1. MgZn₃O₄ (magnesium zinc oxide) in R3̄m: HSEsol calculated maximum gap around the Fermi energy 3.092 eV, calculated energy of the lowest unoccupied state relative to the highest occupied state 3.092 eV [experimental value: MgZn3O4 (alloy, P63mc): band gap 3.83 eV (film, optical absorption)]
2. L12 PtCu₃: PBE unit-cell edge length a 3.728 Å [experimental value: a = 3.682 Å (ordered Cu3Au type)]
3. YLuO3 in C2/m: PBEsol static dielectric constant ε0 21.4
4. Mg₃NP in Pnma: LDA electron effective mass 0.27 m_e
5. MgAl4 in C2/m, (001) surface, 6.2 Å film: AM05 (remark: doubtful: it includes the strain energy of another functional's geometry) surface formation energy 1.25 J/m^2
6. intermetallic MnFe in Pm3̄m, (110) surface, 5.9 Å film: PET-OMat-S (machine-learned potential) surface formation energy 2.36 J/m^2
7. SnGeSe2 in Pmc21, sheet, 3 layers: rev-vdW-DF2 cleaving energy 0.52 J/m^2
8. ThGeTe in I4/mmm, (100) surface, 8.3 Å film: r2SCAN (remark: doubtful: the cells may differ in a second way, such as a distortion that only some of them made, so their differences needn't come from the stated change) work function Φ 4.60 eV
9. intermetallic ZrGa₃ in I4/mmm, (100) surface, 3.9 Å film: LDA (remark: doubtful) DOS within ~0.2 eV of EF 0.596 states/eV per atom
10. InGaSe2 in P3m1: LDA V/N 25.4 Å^3/atom
11. intermetallic RuNiAl₂ in P4/mmm, Ag substitutional on Ru, 1 in 8: PBE unit-cell edge length a 3.005 Å, c 5.761 Å, ⟨d⟩ from the doped site to its 14 NNs 2.784 Å, relative change in volume per atom 0.809 %
12. Al₂SeS in Pmn2₁, (100) surface, 5.6 Å film: PBE surface formation energy 0.61 J/m^2